crystal, symmetry, system, method, remark, result, lab value
SrGeO3 (strontium germanate), "Pm-3m, No. 221", -, SCAN, -, median energy of optical excitations 9.962 eV, -
Ru2SiGe, "R-3m, No. 166", "SL with (m, n) = (2, 2)", rSCAN, -, calculated electronic band gap 0.00 eV, "RuSi0.5Ge0.5 (alloy, P213): band gap = 0.2 eV (electrical transport)"
cubic BZO, "Pm-3m, No. 221", -, HSE06, -, calculated electronic band gap 4.73 eV, "band gap = 5.0 eV (perovskite, powder, optical spectroscopy)"
ScCoBC, Pmm2, 1 + 1 superlattice, HSE06, -, Debye characteristic temperature from elastic data 479.3 K, -
ZnPbSe2, -, "free-standing 2D crystal, 180°-twisted bilayer, Se-on-Se stacking", rev-vdW-DF2, -, lattice constant a 4.028 Å; avg. NN distance r_NN 2.585 Å; thickness between the outermost atoms 12.95 Å; spacing d between monolayer centers in the bilayer 7.989 Å, -
Cu5RhTa2, "Amm2, No. 38", -, r²SCAN, -, cell volume per atom 13.4 Å³/atom, -
NiCuAg2, "Cmmm, No. 65", "SL with (m, n) = (1, 1)", PBEsol, -, ΔH_f 0.13 eV atom⁻¹, -
In4AuAg, "P-6m2, No. 187", "SL with (m, n) = (3, 3)", HSE06, -, calculated electronic band gap 0.00 eV, -
CsKRbAu3As2, R-3m, 2 + 2 superlattice, PET-OMAD-S+D3(BJ) (machine-learned potential), -, B_0 32 GPa, -
MoFePt2, P4/mmm, -, PBEsol, doubtful, magnetocrystalline anisotropy energy (positive for an easy axis) 0.215 meV atom⁻¹; E_MCA/V (easy axis positive) 2.434 MJ/m³, -
AuPdLi, "Imma, No. 74", "SL with (m, n) = (1, 1)", r²SCAN, -, avg. distance from Au to its 6 NNs 2.680 Å, -
TaNbB3, Amm2, 1 + 1 superlattice, PBEsol, -, cell volume per atom 9.9 Å³/atom, -
BiYO3, "P-3m1, No. 164", "SL with (m, n) = (2, 2)", PBEsol, -, average electronic part of the relative permittivity 6.122; static refractive index n(0) averaged over directions 2.474; Δn (n_e − n_o) -0.074, -
Ga4AsPSb2, "C2/m, No. 12", "SL with (m, n) = (1, 1)", PBEsol, -, N(E) within ~0.4 eV of E_F 0.434 states/eV per atom, -
Mo2AsP, "Pmm2, No. 25", "SL with (m, n) = (3, 3)", PBEsol, -, ΔH_f -0.51 eV atom⁻¹, -
Cu2AuNiPt2Fe2, "P-4m2, No. 115", "SL with (m, n) = (1, 1)", r2SCAN+rVV10, doubtful: it includes the strain energy of another functional's geometry, ΔH_f -0.16 eV atom⁻¹, -